Computed values

Formula; Symmetry; Case; Functional; Remark; Result; lab value
orthorhombic In-Bi compound In₄Bi; #64; -; r2SCAN; -; V/N 30.0 Å^3/atom; -
monoclinic C₁₀H₈N₂S₂; #14; at 1.5 GPa; rVV10; -; V/N 9.7 Å^3/atom; C10H8N2S2 (P21/c) at ambient pressure: volume = 10.94 Å³/atom (153 K, diffraction)
cubic calcium lanthanum oxide CaLa₂O₄; #227; -; HSE06; -; V/N 18.6 Å^3/atom; -
monoclinic Al₅Sb₃As₂; #5; -; LDA; -; V/N 25.8 Å^3/atom; -
rhombohedral C₃H₁₂AlN; #160; (112̄0) biaxial strain, ε = +2.4%; v2-sregTM; doubtful; direction-averaged hole mass m_h (harmonic mean) 3.404 m_e; -
Fe2In3; P-3m1; -; r2SCAN; -; V/N 19.2 Å^3/atom; -
hexagonal Mg-Li compound Mg₇Li; #187; -; vdW-DF2; -; density of states within about 0.2 eV of the Fermi energy 0.397 states/eV per atom; -
orthorhombic Zn₃SeTe₂; #21; (001) biaxial strain, ε = -1.5%; PBEsol; -; "direction-averaged hole mass m_h (harmonic mean) 0.298 m_e; strain-induced change in total energy 3.568 meV/atom; average in-plane stress (tensile positive) -1.475 GPa"; -
Zr6Si2BC; C2/m; -; PBEsol; -; formation energy from the elements -0.78 eV per atom; -
trigonal hafnium tungsten oxide HfW₂O₈; #164; (0001) biaxial strain, ε = -2%; rev-vdW-DF2; -; "strain-induced change in total energy 4.522 meV/atom; average in-plane stress (tensile positive) -2.347 GPa"; -
trigonal zirconium carbide Zr₂C; #164; in the unit cell of Ti₂C; PET-MAD-S 1.6 (machine-learned potential); -; "elastic modulus C11 439.0 GPa; elastic modulus C12 154.1 GPa; elastic modulus C13 153.3 GPa; elastic modulus C33 420.6 GPa; elastic modulus C44 -25.91 GPa"; -
monoclinic zirconium vanadium selenide ZrVSe₄; #10; -; r²SCAN+rVV10; -; "density of states within about 0.2 eV of the Fermi energy 0.359 states/eV per atom; spin polarisation in the vicinity of the Fermi level 65.31 %; largest single-site spin moment (m_max) 1.462 Bohr magnetons"; -
tetragonal Nb-Pt compound Nb₅Pt₂; #139; -; HSE06; -; density of states within about 0.2 eV of the Fermi energy 0.717 states/eV per atom; -
monoclinic potassium gallium arsenide K₂Ga₂As₃; #14; [100] axis strained by +2.25%, remaining dimensions unchanged; PBEsol; -; minimum optical phonon frequency ω_min at the Γ point (imaginary modes negative) 26.93 cm-1; -
hexagonal WMo₂Se₂Te₄; #187; -; HSE06; -; calculated minimum direct band gap 0.913 eV; -
orthorhombic Nb-Mo-Pt-Al compound NbMo₂Pt₂Al₄; #21; at 4 GPa; PBEsol; -; V/N 15.0 Å^3/atom; -
tetragonal Cr-Pt-In compound CrPt₂In; #123; (001) biaxial strain, ε = +1.2%; r2SCAN; -; strain perpendicular to the (001) plane -1.513 %; -
trigonal Cu-Rh-Pt compound Cu₅RhPt₂; #156; -; r2SCAN; -; density of states within about 0.2 eV of the Fermi energy 0.570 states/eV per atom; -
rhombohedral Nb-Co-Al compound Nb₂CoAl₃; #166; -; r2SCAN; -; density of states within about 0.2 eV of the Fermi energy 0.773 states/eV per atom; -
C14H16N2S6; P-1; at 4 GPa; HSE06+D3(BJ); -; V/N 9.3 Å^3/atom; -
C4H4AlI3N2; P-1; -; rVV10; -; formation energy from the elements -0.35 eV per atom; -
tetragonal Ti-Mn-Pt compound TiMnPt₂; #123; -; PET-OMat-S (machine-learned potential); -; compression modulus 186 GPa; -
Ti2Zr2O; P4/mmm; -; SevenNet-0 (machine-learned potential); -; V/N 16.7 Å^3/atom; -
gamma TiAl; -; -; r2SCAN; -; V/N 16.1 Å^3/atom; -
triclinic C₁₆H₂₄B₂P₂; #2; -; rVV10; -; direction-averaged hole mass m_h (harmonic mean) 2.031 m_e; -
monoclinic SiO₂; #9; under +1.5% shear between [010] and [001]; r2SCAN; doubtful; direction-averaged hole mass m_h (harmonic mean) 2.396 m_e; -
hexagonal lanthanum copper germanide LaCuGe; #187; -; PBEsol+SOC; -; density of states within about 0.2 eV of the Fermi energy 0.645 states/eV per atom; -
triclinic BaSbH; #1; (010) biaxial strain, ε = -3%; PBEsol; doubtful; strain-induced change in total energy 8.803 meV/atom; -
tetragonal Ti-Rh-Cu compound TiRhCu₂; #139; +3% [100] uniaxial strain; r2SCAN; -; "c lattice constant 8.095 Å; density ρ 8.802 g/cm³; mean distance to the closest neighbouring atom 2.546 Å; minimum first-shell distance around Cu 2.546 Å; longest Cu bond length in the first coordination shell 2.740 Å; strain averaged over the two transverse directions -1.167 %"; -
tetragonal zirconium nickel zinc germanide ZrNi₄Zn₂Ge; #123; -; AM05; -; formation energy from the elements -0.34 eV per atom; -
ZrVS3Se; Pm; +1.5% uniaxial strain along [010], other dimensions held; HISS; doubtful: the cells may be in different spin or electronic states, so their differences needn't come from the stated change; largest single-site spin moment (m_max) 1.188 Bohr magnetons; -
tetragonal Pb₂GeO₄; #139; -; HSE06+BSE; -; "reflectance at 589 nm 22.49 %; n(589 nm) 2.804"; -